compound  space group  system  theory  remark  result  lab value
CrFe2Ru  P4/mmm, no. 123  +1.6% [110] uniaxial strain  SevenNet-l3i5 (machine-learned potential)  -  E(ε) − E(0) 2.321 meV/atom; σ (uniaxial, tension positive) 3.764 GPa  -
BiSbSn2Te5  P1, no. 1  -  LDA  doubtful: it includes the strain energy of another functional's geometry  E_form -0.1 eV per atom  -
MoNi4  I4/m  -  mBEEF  -  average DOS within approximately ±0.2 eV of the Fermi level 0.979 states/eV per atom  -
Cu5MnNi  Cm, no. 8  -  PET-OMat-S (machine-learned potential)  not the ground state  bulk modulus 122 GPa  -
CClSb  I4mm  -  r²SCAN+D3(BJ)  -  C11 3.92 GPa; C12 5.65 GPa; C13 1.07 GPa; C33 15.44 GPa; C44 -1.48 GPa  -
Sr2Au3AlGe4  P-4m2  -  rSCAN  -  theoretical band gap 0.0 eV  -
TaMo15  Pm-3m  +0.5% biaxial strain in the (001) plane  r2SCAN  -  volumetric mass density 10.60 g/cm³; mean NN distance 2.734 Å; d_min(Ta–first shell) 2.758 Å; maximum first-shell bond length around tantalum 2.758 Å; out-of-plane strain ε⊥ for the (001) orientation -0.277 %  -
InAl3N2P2  Cmm2  on the lattice of InAl3N2As2  PBEsol  -  589 nm reflectivity 15.35 %; refractive index at 589 nm 2.170; absorption index k at 589 nm 0.453; refractive index at 193 nm 1.803; absorption index k at 193 nm 2.284  -
F6Mn2Sn  P-31m, no. 162  -  HSE06  -  theoretical band gap 4.1 eV  -
BiInO3  P2/m  -  PBEsol  -  E_form -1.1 eV per atom  -
O6PPdSr  P312, no. 149  -  PBEsol  -  C44 44.90 GPa; νH 0.303; longitudinal acoustic velocity (polycrystalline average) 6.324 km/s; speed of sound (shear waves, polycrystal) 3.362 km/s; elastic Debye temperature θD 484.2 K  -
NaCl-type neptunium mononitride  -  -  PET-OMat-S (machine-learned potential)  -  longitudinal acoustic velocity (polycrystalline average) 3.884 km/s; speed of sound (shear waves, polycrystal) 2.085 km/s; elastic Debye temperature θD 285.6 K  -
MnNa2O4Sc  P2/m, no. 10  -  r2SCAN  -  atomic volume 11 A^3/atom  -
Mo3V  Cmcm, no. 63  -  r2SCAN  -  volumetric mass density 9.328 g/cm³; mean NN distance 2.675 Å; a-axis lattice constant 8.772 Å; b-axis lattice constant 8.828 Å; unit cell dimension c 3.115 Å; avg. NN distance at the Mo site (14 neighbors) 2.877 Å  -
Li3Sc4Zn  P4/mmm, no. 123  -  PBEsol  -  volumetric mass density 2.783 g/cm³; mean NN distance 2.936 Å; a-axis lattice constant 3.388 Å; unit cell dimension c 13.83 Å; avg. NN distance at the Li site (8 neighbors) 2.984 Å  -
germanium(IV) selenide  Pa-3, no. 205  -  rev-vdW-DF2  -  bulk modulus 44 GPa  -
N4Ru3Zr  Cmmm, no. 65  at p = 6 GPa  r2SCAN  -  atomic volume 10 A^3/atom  -
Ni5PdSe2Te6  R3m, no. 160  ε_biax = -1% in the (0001) plane  PBEsol  -  atomic volume 20 A^3/atom  -
Pb2SrTe3  Immm, no. 71  -  QSGW  -  theoretical Eg^dir 2.112 eV  -
Co4NiPt  P3m1, no. 156  -  PBEsol  -  theoretical band gap 0.0 eV  -
lead orthogermanate  I4/mmm, no. 139  -  LDA  -  absorption edge at α = 10 μm⁻¹ 2.844 eV; 589 nm reflectivity 25.99 %; refractive index at 589 nm 3.080; absorption index k at 589 nm 0.003; refractive index at 193 nm 2.246; absorption index k at 193 nm 2.173  -
AgBr12Sb2  P-1, no. 2  -  rVV10  -  atomic volume 31 A^3/atom  -
C10H20MgO12  P-1, no. 2  at p = 0.5 GPa  PET-OMat-S+D3(BJ) (machine-learned potential)  -  atomic volume 8 A^3/atom  C10H20MgO12 (P-1) at ambient pressure: volume = 8.84 Å³/atom (296 K, diffraction)
WPt7  Fm-3m  -  OFR2  doubtful  average DOS within approximately ±0.2 eV of the Fermi level 1.321 states/eV per atom  -
C28H20N2O2S2  P2_1/c, no. 14  at p = 2 GPa  rVV10  -  theoretical Eg^dir 1.201 eV  -
Mg4SSe2Te  I-42m, no. 121  -  r2SCAN  -  electron band mass 0.24 m_e  -
In3IrMg  Pm-3m, no. 221  -  PBEsol  without LO-TO splitting  highest optical phonon frequency at Γ 244 cm^-1  -
pentaniobium trisilicide  I4/mcm, no. 140  +1.5% [100] uniaxial strain  r2SCAN  -  average DOS within approximately ±0.4 eV of the Fermi level 0.400 states/eV per atom; E(ε) − E(0) 3.845 meV/atom; σ (uniaxial, tension positive) 5.025 GPa  -
Co4Pd  R-3m, no. 166  -  EAM (force field)  -  atomic volume 12 A^3/atom  -
Au2S3SiTeZn  Cm, no. 8  using the Au2CdSiS3Te cell parameters  r2SCAN  -  theoretical band gap 0.5 eV  -
B4Mn2Nb  Immm, no. 71  -  PBEsol+SOC  -  net spin moment 0.5 μB per atom  -
O4PtZn2  Imma, no. 74  ordered, space group Imma, 46% unlike pairs  sX-LDA  -  theoretical band gap 1.4 eV  -